When AuBi2CuS4 (Pm) is calculated with DFT-PBEsol, the atomic volume is 22.3 Å^3/atom. We ran PBE0@PBE on delta-GaSe and found that its theoretical smallest direct gap is 2.152 eV. In the lab, GaSe (P63mc) shows a band gap of 3.0 eV (film, 2 layers, 77 K, scanning tunnelling spectroscopy). We ran SevenNet-l3i5 (machine-learned potential) on Bi3AlO6 (R3) (remark: without LO-TO splitting) and found that its maximum zone-center phonon frequency (no LO-TO splitting) is 579 cm⁻¹. We ran DFT-PBE on Cu2MgS4Sn (P-3m1) (under 6 GPa) and found that its atomic volume is 20.5 Å^3/atom. We ran PET-MAD-S 1.6 (machine-learned potential) on Hf3TiAl2C2 (P3m1) (+1.5% biaxial strain in the (10-10) plane, other dimensions held) and found that its strain-induced change in total energy is 7.151 meV per atom and its average of the two in-plane principal stresses (tension taken as positive) is 4.693 GPa. When CdSeTeZn (R3m) (ε_biax = -2.4% in the (10-10) plane) is calculated with DFT-PBE, the atomic volume is 29.3 Å^3/atom. When Sr2HfRuO6 (C2/m) (+2% biaxial strain in the (001) plane) is calculated with DFT-PBE, the magnetic moment per atom is 0.20 μB/atom. We ran rVV10 on WMoS2Te2 (P-6m2) (+1.6% biaxial strain in the (0001) plane, other dimensions held) and found that its strain-induced change in total energy is 6.244 meV per atom and its average of the two in-plane principal stresses (tension taken as positive) is 2.846 GPa. When Mg2O3Zn (P63/mmc) is calculated with optB86b-vdW+U, the theoretical smallest direct gap is 2.858 eV. We ran DFT-PBE on MgCdZn2O4 (Amm2) (+2.4% biaxial strain in the (001) plane, other dimensions held) (remark: doubtful) and found that its ε_s is 10.6. We ran DFT-PBE on H2PbSnV2 (Pmm2) and found that its magnetic moment per atom is 0.60 μB/atom. We ran r2SCAN+D3(BJ)-ATM on AlN (shear strain of +1.2% between the [0001] and [1-100] directions) and found that its lowest optical phonon frequency at Γ (imaginary shown as negative) is 249.4 cm⁻¹ and its mean clamped-ion dielectric constant is 4.191. As measured, unstrained AlN (P63mc) has an electronic permittivity of 4.6. We ran DFT (LDA) on S3W (P4/nmm) and found that its atomic volume is 27.1 Å^3/atom. When AlCs2H6In (Fm-3m) is calculated with MACE-MPA-0 (machine-learned potential), the atomic volume is 17.6 Å^3/atom. We ran DFT-PBE on cubic perovskite BaO3Ti (remark: doubtful) and found that its harmonic mean of the directional hole effective masses is 1.173 m_0. We ran DFT-PBE on HfO8Ti2Zr (C222) (+2% (100) biaxial strain, out-of-plane dimension fixed) (remark: doubtful) and found that its harmonic mean of the directional hole effective masses is 3.150 m_0. We ran HSE06@PBE on CaCdO6Sn2 (R3) and found that its theoretical smallest direct gap is 3.271 eV. When Fe2P (Fm-3m) (lattice parameters set to Ir2P values) is calculated with DFT-PBEsol, the theoretical bandgap is 0.00 eV. Experiment gives unstrained Fe2P (P-62m) a band gap of 0 eV (metallic, no gap). We ran DFT-PBEsol on Al2PtZr (Pmma) and found that its theoretical bandgap is 0.00 eV. When CuGaO2 (Cmc21) (ε_biax = +1% in the (001) plane) is calculated with rev-vdW-DF2 (remark: doubtful), the DOS near E_F (about ±0.2 eV) is 0.118 states/eV per atom. When PbPt2S2Te (P-4m2) is calculated with PET-OMAD-S (machine-learned potential), the atomic volume is 23.9 Å^3/atom. When F4Li2Mn (Cmmm) (ε_biax = -1% in the (001) plane) is calculated with MACE-MPA-0 (machine-learned potential), the atomic volume is 12.1 Å^3/atom. We ran PET-MAD-S 1.6 (machine-learned potential) on ordered InTe0.5S0.5 (Fmmm) (remark: without LO-TO splitting) and found that its maximum zone-center phonon frequency (no LO-TO splitting) is 309 cm⁻¹. We ran DFT-PBE on chalcopyrite As2MgSi (remark: without LO-TO splitting) and found that its maximum zone-center phonon frequency (no LO-TO splitting) is 377 cm⁻¹.